orthorhombic S5SnTb2 (Pbam), CB electrons | HSE06 | Seebeck coefficient at 300 K and a carrier concentration of 1e+18 cm⁻³ -328 μV/K | Seebeck coefficient at 300 K and a carrier concentration of 1e+19 cm⁻³ -149 μV/K | Seebeck coefficient at 300 K and a carrier concentration of 1e+20 cm⁻³ -53 μV/K
monoclinic AgO3Sb (C2/m), at 300 K | r²SCAN | median mean free path of heat carriers 11 nm | median group velocity v_g of the heat carriers 2.4 km s⁻¹ | median relaxation time of heat-carrying phonons 4.6 ps
triclinic Ga2S3SeZn (P1), free holes | r2SCAN+SOC | Seebeck coefficient at 600 K and a carrier concentration of 1e+18 cm⁻³ 679 μV/K | Seebeck coefficient at 600 K and a carrier concentration of 1e+19 cm⁻³ 482 μV/K | Seebeck coefficient at 600 K and a carrier concentration of 1e+20 cm⁻³ 293 μV/K | Seebeck coefficient at 600 K and a carrier concentration of 1e+21 cm⁻³ 144 μV/K
tetragonal AgInMg2Se4 (I-42m), at 300 K | r2SCAN+rVV10 | lattice thermal conductivity along the a axis 2.1 W m-1 K-1 | κ_L along b 2.1 W m-1 K-1 | lattice part of the thermal conductivity along c 1.7 W m-1 K-1
orthorhombic O3SmTi | r2SCAN+U | E_f -3.6 eV per atom
monoclinic AgInSTe (Cc) | r2SCAN+SOC (remark: The undoped crystal's own electrons and holes change the coefficient by 10 μV/K or more up to 10¹⁹ per cm³ at 900 K, and the second set's often at heavier doping and lower temperature too. Those values, of which some even have their sign reversed, hang on the gap, and on giving electrons and holes the same relaxation time. r2SCAN usually makes a gap too narrow. HSE06 gives these bands a gap of 1.09 eV) | 600 K thermoelectric power (TEP) without doping -409 μV/K | 900 K thermoelectric power (TEP) without doping -290 μV/K
Ca2BiO2(AsO4) (Cmc21) | r²SCAN (remark: without LO-TO splitting) | highest phonon wavenumber at q = 0 (without LO–TO splitting) 826 cm⁻¹
monoclinic Cs2F7Pa (C2/c) | r²SCAN | V/N 18 Å3/atom [measured: volume 18.07 Å³/atom (100 K, diffraction)]
rhombohedral AlSeSi (R-3m) | r2SCAN+rVV10 | V/N 23 Å3/atom
tetragonal AgCuGa2Se4 (I-4) | r²SCAN | single-axis r.m.s. amplitude of vibration of Ag at 0 K 5.2 pm | single-axis r.m.s. amplitude of vibration of Ag at 300 K 15.6 pm
orthorhombic GePdS (Pca21) | HSE06+SOC | intrinsic Seebeck coefficient at 300 K with DOS scattering -709 μV/K | intrinsic Seebeck coefficient at 600 K with DOS scattering -378 μV/K | intrinsic Seebeck coefficient at 900 K with DOS scattering -261 μV/K
SrCaP2 (P-62m) | r2SCAN+rVV10 | maximum phonon frequency 428 cm⁻¹ | ⟨ω_ph⟩ 193 cm⁻¹ | Debye characteristic temperature from the first moment of the phonon spectrum 370 K | widest phononic band gap 77 cm⁻¹ | zero-point vibrational energy 35.8 meV atom⁻¹ | specific heat at constant volume at 298 K 0.485 J/(g K)
tetragonal TeV (P4/nmm) | r2SCAN+rVV10 (remark: without LO-TO splitting) | highest phonon wavenumber at q = 0 (without LO–TO splitting) 299 cm⁻¹
monoclinic ordered SnSe0.5S1.5 (Cm) | r²SCAN | Kurtz–Perry effective second-harmonic generation coefficient d_KP 5.36 pm/V | maximum SHG coefficient d for parallel pump and harmonic polarizations 7.86 pm/V | Miller's ratio 0.022 pm/V
M'-EuO4Ta, at 600 K | r²SCAN | frequency at 50% cumulative lattice thermal conductivity for 100 nm grains 81 cm⁻¹ | frequency at 90% cumulative lattice thermal conductivity for 100 nm grains 407 cm⁻¹
rhombohedral ordered Ba0.5Sr0.5Te0.5Se0.5 (R3m), at 600 K | r2SCAN+rVV10 | phonon thermal conductivity 2.4 W m-1 K-1 | κ_L (isotopically pure) 2.4 W m-1 K-1 | lattice thermal conductivity at a grain size of 100 nm 1.9 W m-1 K-1 | thermal diffusivity due to phonons 2.1 mm²/s | volumetric specific heat at constant volume 1.13 MJ/(m³ K) | anharmonic phonon linewidth as a percentage of phonon frequency (weighted by heat capacity) 2.6